DFT results

Ti$_2$Cu$_5$Ni$_5$ (#47), (1,1) superlattice / EAM (force field) / G$_{VRH}$: 49.93 GPa / VRH Young's modulus: 131.6 GPa / Hill-averaged Poisson ratio: 0.318 / longitudinal sound velocity v$_l$ (polycrystalline): 4.815 km/s / transverse elastic wave velocity in the polycrystal: 2.490 km/s / elastic-constant Debye temperature T$_D$: 361.0 K
L12-ordered CrPt$_3$ / DFT-PBEsol / ΔH$_f$: -0.24 eV atom⁻¹
copper(II) fluoride (CuF$_2$) (#136) / hybrid DFT (HSE06) / magnetization M: 0.33 μB per atom
niobium diarsenide (NbAs$_2$) (#12) / DFT (r2SCAN) / V/N: 18.2 Å^3/atom; vs experiment: volume = 18.01 Å³/atom (295 K, diffraction)